DFT results

Formula	Space group	System	Functional	Result	observed
Al$_4$NPAs$_2$	#8	-	HSE06@PBE	calculated band gap 0.3 eV	-
ReSnS2Te2	Imm2	-0.5% biaxial strain in the (100) plane	PET-OMat-S (machine-learned potential)	volume 28 Å³ per atom	-
In$_7$GaZrSe$_7$	#156	-	DFT-r2SCAN	calculated band gap 0.0 eV	-
MnCoNi$_6$	#166	-	MEAM (force field)	lowest optical phonon at the zone centre (negative if imaginary) 86.63 cm⁻¹	-
CuSn	#194	cell parameters taken from AuSn	PET-OMat-S (machine-learned potential)	elastic constant C44 15.39 GPa; Poisson's ratio (Hill average) 0.297; longitudinal speed of sound in a polycrystal 3.023 km/s; transverse speed of sound in a polycrystal 1.623 km/s; elastic Debye temperature 187.4 K	-
monoclinic CsHSO4	-	-1.5% biaxial strain parallel to (100), zero out-of-plane strain	HSE06@PBE	calculated smallest direct gap 7.313 eV	-
W$_2$SeTe$_3$	-	freestanding sheet, biaxially strained in plane by +1.5%	PET-OMAD-S (machine-learned potential)	energy relative to the unstrained cell 5.878 meV/atom; mean in-plane stress, positive in tension 1.752 N/m	-
Sr$_2$GaTaO$_6$	#87	-	PET-OMat-S+D3(BJ) (machine-learned potential)	volume 12 Å³ per atom	volume = 12.27 Å³/atom (298 K, diffraction)